Simulation summary

tetragonal TlAuS2 in P4bm, #100
functional: DFT-r2SCAN
magnetic moment: 0.0 μB/atom

cubic Hf2ReIr in Fm-3m, #225
functional: DFT-r2SCAN
magnetic moment: 0.0 μB/atom

orthorhombic Sr5Cu2F12 in C222, #21
functional: r2SCAN+rVV10
magnetic moment: 0.0 μB/atom

orthorhombic RbFe2S3 in Cmcm, #63
functional: DFT-r2SCAN
magnetic moment: 0.0 μB/atom

tetragonal RbNa2Mn3P3 in P4/nmm, #129
functional: DFT-r2SCAN
magnetic moment: 0.0 μB/atom

orthorhombic Ti8Co16Ga3Ge4C2 in Fmmm, #69
functional: DFT-r2SCAN
magnetic moment: 0.5 μB/atom

rhombohedral LiCrSe2 in R-3m, #166
functional: DFT-PBE
magnetic moment: 0.0 μB/atom

rhombohedral Cr4Fe5Ge2 in R-3m, #166
functional: DFT-PBEsol
magnetic moment: 0.3 μB/atom

wurtzite-derived Mg2SbN3 in Cmc2_1, #36
functional: DFT-r2SCAN
magnetic moment: 0.0 μB/atom

orthorhombic KScF4 in Amm2, #38
functional: DFT-r2SCAN
magnetic moment: 0.0 μB/atom

cubic LiCH3 in I-43m, #217
functional: DFT-r2SCAN
magnetic moment: 0.0 μB/atom

ZnScInS4 in Imma
functional: DFT-r2SCAN
magnetic moment: 0.0 μB/atom

monoclinic CuCoO(PO4) in C2/c, #15
functional: r2SCANh
magnetic moment: 0.0 μB/atom

monoclinic SiPN3 in C2/m, #12
functional: DFT-r2SCAN
magnetic moment: 0.0 μB/atom

hexagonal CsBaPt2As2 in P-6m2, #187
functional: DFT-r2SCAN
magnetic moment: 0.1 μB/atom

USbTe in P4/nmm
functional: DFT-PBE
magnetic moment: 0.9 μB/atom
measured: saturation moment per atom 0.64 μB (5 K, spontaneous moment from easy-axis magnetisation)

CdHfN2 in P3m1
functional: DFT-r2SCAN
magnetic moment: 0.0 μB/atom

orthorhombic KOsSbO6 in Imma, #74
functional: DFT-r2SCAN
remark: the magnetic order is undecided
magnetic moment: 0.0 μB/atom

orthorhombic Na2SiSe3 in Cmc2_1, #36
functional: DFT-r2SCAN
magnetic moment: 0.0 μB/atom

CaMnN2 in R-3m
functional: DFT-r2SCAN
magnetic moment: 0.0 μB/atom

rhombohedral RbNi3AlO8 in R3m, #160
functional: r2SCAN+rVV10
magnetic moment: 0.0 μB/atom

cubic IrGe2 in Fm-3m, #225
functional: DFT-r2SCAN
magnetic moment: 0.0 μB/atom

tetragonal Co3Pt4Cu in P4/mmm, #123
functional: DFT-r2SCAN
magnetic moment: 1.0 μB/atom

monoclinic La2ThSnS6 in P2_1/m, #11
functional: r2SCAN+rVV10
magnetic moment: 0.0 μB/atom